Within HSE, Ta₆Nb(101̄1) [No. 148] (8.2 Å film) is found to have a calculated band gap of 0.0 eV.
Ta₂RuAl₃(101̄0) [No. 194] (4.4 Å film) was studied in GGA-PBEsol, where its calculated band gap equals 0.0 eV.
Within HSE, CoPd₂PtNi₈B₄ [No. 8] is found to have a calculated band gap of 0.0 eV.
Within GGA-PBEsol, K₂PdS₂(100) [No. 71] (5.4 Å film) is found to have a calculated band gap of 0.0 eV.
Within r²SCAN, ordered SrS₀.₈Se₀.₂(100) [No. 12] (6.1 Å film) is found to have a calculated band gap of 0.9 eV.
BaIr₂In₅(010) [No. 71] (11.8 Å film) was studied in HSE, where its calculated band gap equals 0.0 eV.
HfZr₂Rh₂NiAl₃(010) [No. 38] (18.2 Å film) was studied in GGA-PBEsol, where its calculated band gap equals 0.0 eV.
Within HSEsol, the (100) surface of AgCuIn2Se4 [I-42m] (8.9 Å film) is found to have a calculated band gap of 1.0 eV. In experiments on AgCuIn2Se4 (alloy, I-42d), the band gap is 1.14 eV (film, optical absorption).
Within DSH, TeSO₄ [No. 46] is found to have a calculated band gap of 5.3 eV.
Within GGA-PBEsol, a thin (110)-oriented layer of NbVMn₂ (about 10 Å thick, with Fe for the outermost Mn) is found to have a calculated band gap of 0.0 eV.
The (100) surface of Na2TlPO4 [I-42m] (8.4 Å film) was studied in HISS+SOC, where its calculated band gap equals 3.5 eV.
AgPSe(100) [No. 62] (18.4 Å film) was studied in GGA-PBEsol, where its calculated band gap equals 0.0 eV.
Within B1WC, Zn₃CdSn₄As₆Sb₂ [No. 1] is found to have a calculated band gap of 0.4 eV.
The (010) surface of Ti3Ru [Cmcm] (4.4 Å film) was studied in HSE12s, where its calculated band gap equals 0.0 eV.
Within GGA-PBEsol, BaBF5 [Pmn21] is found to have a calculated band gap of 7.8 eV.
Within r²SCAN+D3(BJ)-ATM, YCuSi [P63/mmc] is found to have a calculated band gap of 0.0 eV.
Within HSE, a (110)-oriented surface of platinum (Pt) [No. 139] (21.3 Å film) is found to have a calculated band gap of 0.0 eV. Measurements on bulk Pt (phase not stated) find a band gap of 0 eV (a metal, no gap).
Ta₇Mo [No. 139] was studied in r²SCAN, where its calculated band gap equals 0.0 eV.
Within LDA, a thin (001)-oriented layer of WCr₂ (about 13 Å thick, with Mo for the outermost Cr) is found to have a calculated band gap of 0.0 eV.
Within LDA, GeBi₂S₂Te₂ [No. 160] is found to have a calculated band gap of 0.5 eV.
ScAg₄(110) [No. 87] (9.2 Å film) was studied in MVS, where its calculated band gap equals 0.0 eV.
The (110) surface of Ba2Ca3Ag2 [C2/m] (8.4 Å film) was studied in GGA-PBEsol, where its calculated band gap equals 0.0 eV.
Within MVS, Cu₂InSeS₂ [No. 9] is found to have a calculated band gap of 0.0 eV.
TiIn₂(100) [No. 65] (8.5 Å film) was studied in HSEsol+SOC, where its calculated band gap equals 0.0 eV.
The (100) surface of Zr4IrGa [I422] (6.6 Å film) was studied in HSE, where its calculated band gap equals 0.0 eV.
Within HSE, Mg₃Ge₂(101) [No. 96] (9.9 Å film) is found to have a calculated band gap of 0.0 eV.
Within HISS+SOC, US₂Cl₂ [No. 166] is found to have a calculated band gap of 3.1 eV.
An ultrathin sheet of TiZrTaSe₆ [No. 146] (1 layer) was studied in MGGAC, where its calculated band gap equals 0.0 eV.
Within SG4, BaCeN₂(112̄0) [No. 194] (9.1 Å film) is found to have a calculated band gap of 0.5 eV.
Within HSE, BaGeAs [P-6m2] is found to have a calculated band gap of 0.0 eV.
Within HSE, Sr₂ZnGeN(010) [No. 11] (5.6 Å film) is found to have a calculated band gap of 0.0 eV.
A thin (100)-oriented layer of In₈Al (about 10 Å thick, with Cd for the outermost In) was studied in GAM, where its calculated band gap equals 0.0 eV.